{"compound": "Ti3Pd5", "space_group": "P4/mmm", "method": "MACE-MPA-0 (machine-learned potential)", "volume per atom [Å^3/atom]": 15.8}
{"compound": "RbLaSeTe", "space_group": "R3m", "method": "PBEsol", "effective mass of electrons [m_0]": 0.58}
{"compound": "BaAg2SnS2Se2", "space_group": "C2", "system": "+2% biaxial strain in the (001) plane", "method": "PET-OMat-S+D3(BJ) (machine-learned potential)", "softest optical mode frequency at q = 0 (negative if unstable) [cm-1]": 40.72}
{"compound": "triclinic Cu2CdSiS2TeSe", "space_group": "#1", "method": "PBEsol", "remark": "doubtful", "average high-frequency dielectric constant": 9.921, "directionally averaged long-wavelength refractive index": 3.150}
{"compound": "tetragonal Cs3AuCl2", "space_group": "#139", "method": "r2SCAN", "effective mass of electrons [m_0]": 0.47}
{"compound": "monoclinic ZnAlSiN3", "space_group": "#4", "method": "HSE06", "remark": "without LO-TO splitting", "highest Γ-point phonon frequency [cm-1]": 917}
{"compound": "tetragonal Sn2GeSi", "space_group": "#115", "system": "-0.5% biaxial strain in the (001) plane", "method": "PBEsol", "strain energy E_s [meV atom⁻¹]": 0.466, "average in-plane stress (σ_xx + σ_yy)/2 (tensile > 0) [GPa]": -0.464}
{"compound": "orthorhombic LaSe2", "space_group": "#71", "system": "+2.25% biaxial strain in the (010) plane", "experiment": "LaSe2 (P21/c): band gap 1.06 eV (film, optical transmission)", "method": "PBEsol", "theoretical energy gap [eV]": 0.69}
{"compound": "tetragonal Ti3Ag4", "space_group": "#139", "method": "AM05", "remark": "doubtful: it includes the strain energy of another functional's geometry", "formation energy from the elements [eV per atom]": -0.02}
{"compound": "pyrite-type SnO2", "experiment": "SnO2 (cassiterite, P42/mnm): density 6.8 g/cm³ (natural mineral, specific gravity)", "method": "HSE06", "lattice parameter a [Å]": 5.087, "theoretical density [g/cm^3]": 7.606, "mean nearest-neighbour (NN) spacing [Å]": 2.077, "distance from tin to the closest atom in its first coordination shell [Å]": 2.077, "maximum distance from Sn to its first-shell neighbors [Å]": 2.077}
{"compound": "cubic CaZrO3", "space_group": "#221", "method": "LDA", "remark": "without LO-TO splitting", "highest Γ-point phonon frequency [cm-1]": 638}
{"compound": "cubic LiAg3TiSe4", "space_group": "#215", "method": "PBEsol", "theoretical energy gap [eV]": 1.24}
{"compound": "Ga2SbAs", "space_group": "Cm", "method": "HSE06", "volume per atom [Å^3/atom]": 26.1}
{"compound": "cubic Rb2PoCl6", "space_group": "#225", "method": "LDA", "remark": "without LO-TO splitting", "highest Γ-point phonon frequency [cm-1]": 304}
{"compound": "monoclinic BaMnSO", "space_group": "#11", "system": "+2% biaxial strain in the (010) plane, other dimensions held", "method": "r2SCAN+rVV10", "highest spin moment of any atom [μB]": 3.890, "strain energy E_s [meV atom⁻¹]": 7.906, "average in-plane stress (σ_xx + σ_yy)/2 (tensile > 0) [GPa]": 3.011}
{"compound": "orthorhombic TiRh2", "space_group": "#65", "system": "+1% biaxial strain in the (001) plane, other dimensions held", "method": "LDA (VWN)", "average DOS within approximately ±0.2 eV of the Fermi level [states/eV per atom]": 0.723}
{"compound": "rhombohedral Zn6HgSe3Te4", "space_group": "#160", "method": "Stillinger-Weber (force field)", "volume per atom [Å^3/atom]": 26.5}
{"compound": "orthorhombic Ca3Fe2O5", "space_group": "#71", "method": "HSE06", "volume per atom [Å^3/atom]": 12.8}
{"compound": "Ti3VAl2C2", "space_group": "P3m1", "method": "WC", "remark": "doubtful: the average over energy may be far from the value at the Fermi level itself, and can even change the other way", "average DOS within approximately ±0.2 eV of the Fermi level [states/eV per atom]": 0.434}
{"compound": "trigonal SrCa2F6", "space_group": "#162", "system": "+1.6% biaxial strain in the (0001) plane, other dimensions held", "method": "r2SCAN", "strain energy E_s [meV atom⁻¹]": 4.114, "average in-plane stress (σ_xx + σ_yy)/2 (tensile > 0) [GPa]": 2.373}
{"compound": "CsPbSb", "space_group": "R3m", "method": "PET-OMat-S (machine-learned potential)", "remark": "without LO-TO splitting", "highest Γ-point phonon frequency [cm-1]": 129}
{"compound": "Li2CdSiTe4", "space_group": "I-42m", "method": "PBEsol", "theoretical energy gap [eV]": 1.27}
{"compound": "tetragonal Zn3CoN", "space_group": "#123", "method": "r2SCAN", "theoretical density [g/cm^3]": 7.180, "mean nearest-neighbour (NN) spacing [Å]": 2.105, "mean nearest-neighbour (NN) distance of cobalt for a coordination number of 2 [Å]": 1.815, "mean nearest-neighbour (NN) distance of zinc for a coordination number of 2 [Å]": 2.298}
{"compound": "monoclinic SrGa4O7", "space_group": "#15", "system": "+1.5% uniaxial strain along [010], other dimensions held", "method": "PBEsol", "low-frequency dielectric constant": 11.2}
{"compound": "rhombohedral Ag2TlBiCl6", "space_group": "#146", "system": "+3% biaxial strain in the (0001) plane", "method": "BLYP", "average high-frequency dielectric constant": 4.157, "directionally averaged long-wavelength refractive index": 2.039, "optical anisotropy Δn (n_e − n_o)": -0.094}
{"compound": "hexagonal LiO", "experiment": "highest zone-centre phonon 790 cm⁻¹ (powder, Raman)", "method": "r2SCAN", "remark": "without LO-TO splitting", "highest Γ-point phonon frequency [cm-1]": 836}
{"compound": "cubic CsRbNaAlH6", "space_group": "#216", "system": "-0.5% biaxial strain in the (001) plane", "method": "PBEsol", "strain energy E_s [meV atom⁻¹]": 0.116, "average in-plane stress (σ_xx + σ_yy)/2 (tensile > 0) [GPa]": -0.258}
{"compound": "monoclinic Mg2Zn2SeS3", "space_group": "#5", "method": "BEEF-vdW", "volume per atom [Å^3/atom]": 22.7}
{"compound": "tetragonal Ti3MnFe2", "space_group": "#123", "system": "at 8 GPa", "method": "r2SCAN", "lattice parameter a [Å]": 2.910, "length of lattice vector c [Å]": 8.774, "theoretical density [g/cm^3]": 6.932, "mean nearest-neighbour (NN) spacing [Å]": 2.521, "distance from manganese to the closest atom in its first coordination shell [Å]": 2.532, "maximum distance from Mn to its first-shell neighbors [Å]": 2.532}
{"compound": "monoclinic GaAl3As2PSb", "space_group": "#6", "method": "r2SCAN", "theoretical minimum direct band gap [eV]": 0.598}
{"compound": "2H-AgAlO2", "system": "+1.5% uniaxial strain along [1-100]", "experiment": "unstrained AgAlO2 (3-layer polytype, R-3m): highest zone-centre phonon 711 cm⁻¹ (powder, Raman)", "method": "PBEsol", "remark": "without LO-TO splitting", "highest Γ-point phonon frequency [cm-1]": 776}
{"compound": "hexagonal YAgAs", "space_group": "#194", "method": "MACE-MPA-0 (machine-learned potential)", "formation energy from the elements [eV per atom]": -0.68}